First-principles data

LDA gives In5PAsSb3 (R3m, rhombohedral) a mean atomic volume of 30.6 A^3/atom.
r²SCAN predicts that strontium titanium niobium oxide (Sr2TiNbO6) (I4/m, tetragonal) has a mean atomic volume of 12.5 A^3/atom.
LDA gives cesium rubidium magnesium arsenide (CsRbMg2As2) (P4mm, tetragonal) a mean atomic volume of 28.1 A^3/atom.
r²SCAN gives hafnium tin oxide (HfSnO4) (I-4m2, tetragonal) (+1.6% equibiaxial strain in (110)) a mean atomic volume of 14.0 A^3/atom.
r²SCAN predicts that mercury zinc selenide (HgZnSe2) (I-42d, tetragonal) has a mean atomic volume of 25.8 A^3/atom.
rev-vdW-DF2 predicts that Ni5Si (Cmmm) has a mean atomic volume of 10.6 A^3/atom.
optB88-vdW predicts that 3R-silver indium oxide has a mean atomic volume of 15.1 A^3/atom. Experimentally, AgInO2 (R-3m) has a volume of 14.63 Å³/atom (diffraction).
MACE-MPA-0 (machine-learned potential) gives intermetallic VAu (P4/mmm, tetragonal) a mean atomic volume of 15.8 A^3/atom.
AM05 gives MgAs2O6 (P-31m, trigonal) (uniaxial strain ε = -2.4% along [11-20]) a mean atomic volume of 10.0 A^3/atom.
PET-MAD-S 1.6 (machine-learned potential) gives intermetallic ZrIn3 (I4/mmm, tetragonal) (+1.2% equibiaxial strain in (001)) a mean atomic volume of 22.5 A^3/atom.
r²SCAN gives BaZnO2 (Cmcm) a mean atomic volume of 15.5 A^3/atom. As measured, BaZnO2 (P3121) has a volume of 16.84 Å³/atom (diffraction).
r²SCAN gives Nb2CSb MAX phase (P6_3/mmc, hexagonal) a mean atomic volume of 16.0 A^3/atom.
PBEsol gives Pb7Si3 (R3m) a mean atomic volume of 33.1 A^3/atom.
r²SCAN gives MgSb4O8 (P-1, triclinic) a mean atomic volume of 14.4 A^3/atom.
r²SCAN+D3(BJ) predicts that scandium zinc gallium selenide (ScZn3GaSe6) (R3m, rhombohedral) has a mean atomic volume of 23.2 A^3/atom.
r²SCAN predicts that LiPbP (P4/nmm) has a mean atomic volume of 20.6 A^3/atom.
BEEF-vdW predicts that lanthanum zirconium copper antimonide (LaZrCu2Sb2) (P-3m1, trigonal) has a mean atomic volume of 22.2 A^3/atom.
r²SCAN predicts that Li2ZnGeTe4 (I-42m, tetragonal) has a mean atomic volume of 29.5 A^3/atom.
PBEsol gives anti-CdI2-type Ti2O (P-3m1) (-1% uniaxial strain along [1-100]) a mean atomic volume of 11.8 A^3/atom.
LDA gives Heusler TiFe2Ga a mean atomic volume of 11.6 A^3/atom. In the lab, it shows a volume of 12.54 Å³/atom (diffraction).
LDA predicts that zinc hafnium sulfide (ZnHfS3) (R-3c, rhombohedral) has a mean atomic volume of 19.6 A^3/atom.
MS-B86bl gives intermetallic NbW (Cmmm, orthorhombic) a mean atomic volume of 16.6 A^3/atom.
HSE06 predicts that Ni3Ag (C2/m) (remark: doubtful: the cell isn't fully relaxed) has a mean atomic volume of 13.0 A^3/atom.
LDA gives intermetallic VMnGa2 (F-43m, cubic) a mean atomic volume of 12.3 A^3/atom.